Simulation summary

With r2SCAN, we obtain for NaSr3PtO6 [R-3c] a sizes of spin moments (with spin-orbit coupling, Pt) of 0.23 μB and a net spin moment (with spin-orbit coupling) of 0.70 μB per formula unit.

With r2SCAN shifted to the HSE06 gap, we obtain for Na$_{2}$Ba$_{6}$Nb$_{2}$O$_{9}$(PO$_{4}$)$_{2}$ [P$\bar{3}$m1] a refractive index at long wavelengths of 1.89, an electronic permittivity of 3.56, a refractive index at 589 nm of 1.92, a birefringence at long wavelengths of 0.009, a birefringence at 589 nm of 0.008 and a Abbe number of 38.

In experiments on Ce2O3 (P-3m1), the refractive index is 1.95. With r2SCAN+U shifted to the HSE06 gap, we obtain for C-type Ce$_{2}$O$_{3}$ a refractive index at long wavelengths of 1.97, an electronic permittivity of 3.86, a refractive index at 589 nm of 2.03, an onset of direct absorption at 1 per μm of 2.73 eV, a computed onset above band gap of 0.34 eV and an onset of direct absorption at 10 per μm of 2.86 eV.

Calculations on Sc$_{6}$Ir$_{5}$Pt [Cmmm] with r2SCAN yield a magnetic moment of 0.02 μB/atom.

In the lab, Ca3Fe2O5Cl2 (I4/mmm) shows an optical gap of 2.08 eV (from a direct-gap Tauc fit, at an unstated temperature, by optical absorption). Calculations on Ca3Fe2O5Cl2 [I4/mmm] with GW (G0W0 from r2SCAN) yield a computed band gap of 2.63 eV.

Calculations on Zr$_{8}$N$_{7}$ [C2/m] with r2SCAN yield a unscreened plasma energy of free electrons of 3.77 eV, a least unscreened plasma energy over polarisations of 3.45 eV, a lowest plasmon of 15.15 eV, a plasmonic quality −ε1/ε2 at 633 nm of 1.0, a sunlight absorbed by an opaque piece of 29 % and a daylight through a 10 nm film of 32 %.

Calculations on ordered CaMg$_{0.5}$Zn$_{1.5}$ [R$\bar{3}$m] with r2SCAN yield a resistivity times mean free path along worst axis of 12.3 ×10⁻¹⁶ Ω m².

With r2SCAN, we obtain for CaCuZn3 [Cmcm] an interband ε2 (3 eV) of 9.1 and an interband ε2 (5 eV) of 4.2.

Calculations on CaCu$_{4}$Sn$_{2}$ [I4/mcm] with r2SCAN yield a volume of 17.8 Å³/atom.

Calculations on Sc3CoRu2Sn3 [P-62m] with r2SCAN yield an absorption of a small sphere in water (400 to 700 nm) of 11 μm²/μm³ and an absorption of a small sphere in water (700 to 1350 nm) of 5.5 μm²/μm³.

Calculations on TaRh$_{4}$Zn$_{3}$ [P4/mmm] with r2SCAN yield a field gradient Vzz (Ta) of -1.20 ×10²¹ V/m², a field gradient's asymmetry (Ta) of 0.00, a quadrupole coupling size (Ta) of 92.3 MHz, a highest NQR line (Ta) of 19.8 MHz, a field gradient Vzz (Rh) of -3.70 ×10²¹ V/m² and a field gradient's asymmetry (Rh) of 0.60.

Calculations on LaAgSn2 [P4/nmm] with r2SCAN yield an absorption of a small sphere in water (400 to 700 nm) of 22 μm²/μm³ and an absorption of a small sphere in water (700 to 1350 nm) of 5.5 μm²/μm³.